Simulation summary

r2SCAN gives Al₂Ni₆Y₃ [Im3̄m, no. 229] a formation energy per atom of -0.53 eV atom⁻¹.
r2SCAN+U gives ZnCo2F6 [P-31m] a Vzz at the Zn nucleus of 0.70 ×10²¹ V/m², a (Vxx − Vyy)/Vzz at the Zn site of 0.00, a magnitude of e²qQ/h at the Zn site of 2.07 MHz, a highest ν_NQR(Zn) of 0.620 MHz, a Vzz at the Co nucleus of 9.78 ×10²¹ V/m² and a (Vxx − Vyy)/Vzz at the Co site of 0.00.
HSE06 predicts that Co2PaO4 [Imma] has a calculated energy gap of 1.47 eV.
HSE06 predicts that VN3S2Cl2 [P-1] has a calculated energy gap of 1.73 eV.
r2SCAN predicts that As₂BaCoIr [I4̄m2, no. 119] has a calculated band gap with SOC of 0.00 eV.
HSE06 gives IrGa3 [P42/mnm] a calculated minimum direct band gap of 0.33 eV and a calculated band gap with SOC of 0.00 eV.
r2SCAN gives FeNb₆Rh [I4/mmm, no. 139] a plasma frequency of 4.11 eV, a Fermi-surface rms average of vF of 3.64 ×10⁵ m/s, a product of electrical resistivity ρ and carrier mean free path λ of 12.6 ×10⁻¹⁶ Ω m², a min. plasma freq. of 3.38 eV, a largest principal value of ωp of 4.44 eV and a ρ × λ (best axis) of 11.1 ×10⁻¹⁶ Ω m².
r2SCAN predicts that InRhTi [P4/mmm, no. 123] has a shortest Ti–Rh bond length of 2.61 angstrom, a shortest Rh–In bond length of 2.85 angstrom and a shortest In–In distance of 3.00 angstrom.
r2SCAN gives PRh₂SiSr [I4mm, no. 107] an imaginary part of the interband dielectric function at 0.5 eV of 42, an imaginary part of the interband dielectric function at 0.75 eV of 27, an imaginary part of the interband dielectric function at 1 eV of 20, an imaginary part of the interband dielectric function at 1.25 eV of 16, an imaginary part of the interband dielectric function at 1.5 eV of 14 and an imaginary part of the interband dielectric function at 2 eV of 15.
r2SCAN predicts that V5CrGe2 [P-4m2] has a g(EF) of 0.96 per eV per atom.
r2SCAN+rVV10 gives Te₄Y₃ [I4/mmm, no. 139] a mean net atomic charge of Y from Bader analysis of 1.78 e and a mean net atomic charge of Te from Bader analysis of -1.33 e.
r2SCAN shifted to the HSE06 gap predicts that SrF2 [Pnma] has a static index of refraction (electronic only) of 1.50, a high-frequency dielectric constant of 2.26, an index of refraction n for 589 nm light of 1.51, a long-wavelength Δn of 0.003, a birefringence at 589 nm of 0.003 and a νd of 110. When it is measured, the refractive index is 1.482 (PbCl2 type, at 589 nm). When SrF2 (Fm-3m) is measured, the electronic permittivity is 2.07 (on a single crystal).
r2SCAN predicts that ordered Ta₀.₅Nb₀.₅W₂Mo [P4̄m2, no. 115] has an average Bader volume of Ta of 14.3 Å³, an average Bader volume of Nb of 13.7 Å³, an average Bader volume of W of 17.5 Å³ and an average Bader volume of Mo of 15.9 Å³.
r2SCAN predicts that Al2MoO4(SeO3)2 [Pnma] has an occupation n_2p per O atom of 4.9 and a centre of gravity of the occupied O 2p states with respect to the top of the valence band of -2.70 eV.
r2SCAN+SOC predicts that Na2TlInCl6 [R3] has a valence-band spin-splitting energy of 4 meV, a spin-orbit-induced spin splitting in the conduction band of 28 meV and a SOC-induced spin-splitting parameter α (conduction band) of 0.24 eV Å.
r2SCAN predicts that CP₃Sc₈Te₃ [R3̄m, no. 166] has a total DOS at the Fermi energy calculated with SOC of 0.78 per eV per atom.
HSE06 gives PdAsO₄·H₂O [C2/c, no. 15] a calculated minimum direct band gap of 2.84 eV.
r2SCAN predicts that Ba₂O₆Sc₂Sr [I4/mmm, no. 139] has an elastic tensor component C11 of 179 GPa, an elastic tensor component C12 of 102 GPa, an elastic tensor component C13 of 58.4 GPa, an elastic tensor component C33 of 167 GPa, an elastic tensor component C44 of 42.1 GPa and an elastic tensor component C66 of 93.1 GPa.
r2SCAN gives HfZrB4 [P6/mmm] an imaginary part of the interband dielectric function at 0.5 eV of 21, an imaginary part of the interband dielectric function at 0.75 eV of 23, an imaginary part of the interband dielectric function at 1 eV of 26, an imaginary part of the interband dielectric function at 1.25 eV of 27, an imaginary part of the interband dielectric function at 1.5 eV of 26 and an imaginary part of the interband dielectric function at 2 eV of 21.
r2SCAN+rVV10 predicts that Cl₂NpO [Immm, no. 71] has an average electron effective mass of 12.00 m_e.
r2SCAN+SOC gives Au₂F₈Sr [Pnnm, no. 58] a valence-band spin-splitting energy of 0.00 meV, a VB spin-splitting coefficient α of 0.00 eV Å, a spin-orbit-induced spin splitting in the conduction band of 0.00 meV and a SOC-induced spin-splitting parameter α (conduction band) of 0.00 eV Å.
r2SCAN predicts that BRhW [Cmcm, no. 63] has a magnitude of e²qQ/h at the B site of 0.383 MHz and a highest ν_NQR(B) of 0.203 MHz.
r2SCAN+rVV10 predicts that Nb3TeI6Br [P3m1] has an occupation n_4d per Nb atom of 4.2, a centre of gravity of the occupied Nb 4d states with respect to the top of the valence band of -2.07 eV, an occupation n_5s per Te atom of 1.8, a centre of gravity of the occupied Te 5s states with respect to the top of the valence band of -10.86 eV, an occupation n_5p per Te atom of 4.1 and a centre of gravity of the occupied Te 5p states with respect to the top of the valence band of -2.47 eV.
r2SCAN+SOC gives Br₄LiNaPb [Imma, no. 74] a valence-band spin-splitting energy of 0.00 meV, a VB spin-splitting coefficient α of 0.00 eV Å, a spin-orbit-induced spin splitting in the conduction band of 0.00 meV and a SOC-induced spin-splitting parameter α (conduction band) of 0.00 eV Å.